DFT results

CuPdCo in P-3m1, No. 164, -0.75% biaxial strain in the (0001) plane
functional: GGA-PBEsol
lattice constant a: 2.591 Å
lattice constant c: 12.61 Å
density: 10.37 g/cm³
mean distance to the nearest neighbour: 2.546 Å
shortest distance from Cu to its first shell of neighbours: 2.500 Å
longest distance from Cu to its first shell of neighbours: 2.640 Å

CdHgPtGd in F-43m, No. 216
functional: GGA-PBE
elastic constant C12: 75.51 GPa
elastic constant C44: 19.44 GPa
largest spin moment on one atom: 6.970 μB

NbTaLiNaO6 in R3, No. 146
functional: GGA-PBE
calculated smallest direct gap: 3.228 eV

CrB-type VB, +1.5% biaxial strain in the (001) plane
functional: GGA-PBE
lattice constant a: 3.091 Å
lattice constant b: 8.156 Å
lattice constant c: 2.951 Å
density: 5.513 g/cm³
mean distance to the nearest neighbour: 2.017 Å
shortest distance from V to its first shell of neighbours: 2.247 Å
experimental value: VB (Cmcm): a = 3.062, b = 8.05, c = 2.973 Å (295 K, diffraction, on the paper's own axes); unstrained VB (Cmcm): density = 5.6 g/cm³

B1 CdSe, +1.2% uniaxial strain along [111]
functional: PET-OMat-S (machine-learned potential)
energy relative to the unstrained cell: 0.771 meV/atom
uniaxial stress, positive in tension: 0.878 GPa

NbTi2HfN4 in P2/m, No. 10
functional: rev-vdW-DF2
formation energy: -1.81 eV per atom

Hf2Si3C3Sn2 in R3m, No. 160
functional: r²SCAN
density of states within about 0.2 eV of the Fermi level: 0.281 states/eV per atom

IrTiO4 in Pmmm, No. 47, +2% uniaxial strain along [010]
functional: MACE-MPA-0 (machine-learned potential)
volume: 11.1 Å³ per atom

PbGeSSe in R3m, No. 160
functional: GGA-PBE
formation energy: -0.37 eV per atom

WSe2, sheet, +1% biaxial strain in its plane
functional: r²SCAN
lowest optical phonon at the zone centre (negative if imaginary): 171.8 cm⁻¹

Mo3TaS5Te3 in Pm, No. 6, +1.6% uniaxial strain along [100]
functional: MS2
density of states within about 0.4 eV of the Fermi level: 0.295 states/eV per atom

Tl2NiO4 in Pnma, No. 62
functional: PBE+U
lattice constant a: 6.651 Å
lattice constant b: 5.784 Å
lattice constant c: 11.14 Å

SnBi2PbO6 in R3, No. 146
functional: DFT-LDA
volume: 15.1 Å³ per atom

bcc Ag
functional: PBE+rVV10L
density of states within about 0.2 eV of the Fermi level: 0.286 states/eV per atom
mean Fermi velocity: 13.66 10⁵ m/s
elastic constant C11: 92.51 GPa
elastic constant C12: 101.7 GPa
elastic constant C44: 59.30 GPa

TaVSe4 in P-6m2, No. 187, -0.8% biaxial strain in the (0001) plane
functional: PBE+D3(BJ)
net magnetic moment: 0.15 μB per atom

matlockite (PbFCl) in P4/nmm, No. 129
functional: DFT-LDA
mean electron effective mass: 0.39 electron masses